CuVOTe (P4/nmm) / DFT-PBEsol / volume 15 Å³/atom
LuBiAl2O6 (P4/mmm) / DFT-PBEsol / volume 10 Å³/atom
TiGeO4 (Cmmm) / rigid-ion Morse (force field) / volume 10 Å³/atom
HfSn3Se8 (I-42m) / MACE-MPA-0 (machine-learned potential) / volume 26 Å³/atom
ScSi2TaO8 (I-4m2), -2% axial strain in the [001] direction / DFT-PBE / volume 11 Å³/atom
GaIn2P3 (I-4m2) / DFT-PBEsol / volume 24 Å³/atom
Co (I4/mmm) / SevenNet-l3i5 (machine-learned potential) / volume 11 Å³/atom [lab value: Co (Fm-3m): volume 11.17 Å³/atom (diffraction)]
HfTiN (Pmn21), +1.6% axial strain in the [010] direction / DFT-PBE / volume 14 Å³/atom
GaLuO3 (C2/m) / DFT-PBEsol / volume 13 Å³/atom
hcp Ca (P63/mmc) / DFT-PBEsol / volume 41 Å³/atom [lab value: Ca (Fm-3m): volume 43.93 Å³/atom (298 K, diffraction)]
GaSb3STe5 (R3m) / DFT (LDA) / volume 28 Å³/atom
HfWSi4 (F222) / DFT (r2SCAN) / volume 15 Å³/atom